DFT results

| Compound | Symmetry | System | experiment | Method | Calculated band gap [eV] |
|---|---|---|---|---|---|
| AlI₇Te | Pc | - | - | hybrid DFT (HSE06) | 2.51 |
| Bi₃I₂LiO₄ | Amm2 | - | - | hybrid DFT (HSE06) | 2.72 |
| Br₆RaTh | C2/c | - | - | DFT (r2SCAN) | 4.26 |
| InSnTe₄Tl | I4̄ | - | - | hybrid DFT (HSE06) | 1.55 |
| scheelite-type yttrium chromate(V) | - | - | - | hybrid DFT (HSE06) | 1.91 |
| Na3BiZnS4 | R3m | - | - | hybrid DFT (HSE06) | 2.04 |
| Cu2Be | P-62m | no spin | - | DFT (r2SCAN) | 0.00 |
| LiSbSe2 | R-3m | - | - | hybrid DFT (HSE06) | 1.04 |
| Cl₆MgV₂ | R3 | - | - | r2SCAN+U | 2.85 |
| Cr3TeI3Br4 | P3m1 | - | - | hybrid DFT (HSE06) | 1.77 |
| CoLi₂O₄Ti | C2 | - | - | r2SCAN+U | 1.52 |
| Hg₂Sr | I4/mmm | - | - | DFT (r2SCAN) | 0.00 |
| RaS₃Zr | Cmc2₁ | - | - | hybrid DFT (HSE06) | 0.77 |
| SbSe₆Y₃ | Pm | - | - | hybrid DFT (HSE06) | 1.89 |
| AsBeNa | P6₃/mmc | - | - | DD-r2SCANH with spin-orbit coupling | 2.23 |
| cubic potassium hexabromotellurate | - | - | K2TeBr6 (P21/c): optical gap = 2.17 eV (optical) | DD-r2SCANH with spin-orbit coupling | 3.01 |
| Cl₆OSeSi | P1̄ | - | - | r2SCAN+D4 | 3.08 |
| YOCl (yttrium oxychloride) | R3̄m | - | - | an optimally tuned hybrid with spin-orbit coupling | 7.72 |
| As₂BaK₂Sr | Pmc2₁ | - | - | DD-RSH-CAM with spin-orbit coupling | 2.12 |
| Cs3K2Ni3F11 | P4mm | - | - | r2SCAN+U | 4.70 |
| PbF₂ (lead(II) fluoride) | P6̄2m | - | PbF2 (CaF2 type, Fm-3m): band gap = 5.0 eV (approximate) | hybrid DFT (HSE06) | 4.48 |
| Se₁₂Sn₂Ti₅ | C2/m | - | - | r2SCAN+rVV10 | 0.00 |
| matlockite-type lead fluorobromide | - | - | - | hybrid DFT (HSE06) | 3.56 |
| WO₃ (tungsten(VI) oxide) | P31c | - | WO3 (P21/c): band gap = 2.6 eV (bulk) | hybrid DFT (HSE06) | 3.77 |
| GeMn₄S₈ | F4̄3m | - | - | DFT (PBEsol) | 0.00 |
| NaPRu | P4/nmm | - | - | hybrid DFT (HSE06) | 0.00 |
| Cl₂I₂MnTi | P3̄m1 | - | - | hybrid DFT (HSE06) | 2.08 |
| AlGaO₃ | R3c | - | AlGaO3 (alloy, R-3c): band gap = 6.45 eV (film, XPS energy-loss onset) | hybrid DFT (HSE06) | 5.88 |
| F₉Ga₂Tl | P321 | - | - | hybrid DFT (HSE06) | 5.35 |
| glaserite-type Cs₃Mo₂NaO₈ | - | - | - | hybrid DFT (HSE06) | 6.25 |
| LiInS₂ (lithium thioindate) | Pna2₁ | - | band gap = 3.6 eV | hybrid DFT (HSE06) | 3.32 |
| BCsF₆Rb₂ | P4̄m2 | - | - | hybrid DFT (HSE06) | 5.93 |